First-principles data

GGA-PBEsol run on Sr2ZrRuO6 (I4/m), -2.4% biaxial strain in the (100) plane, other dimensions held finished: magnetic moment = 0.20 μ_B/atom
PW91 run on CMn3Sn (Pm-3m, cubic) finished: magnetic moment = 0.64 μ_B/atom; vs experiment: saturation moment per atom = 0.234 μB (cubic antiperovskite, powder, 5 K, SQUID magnetization)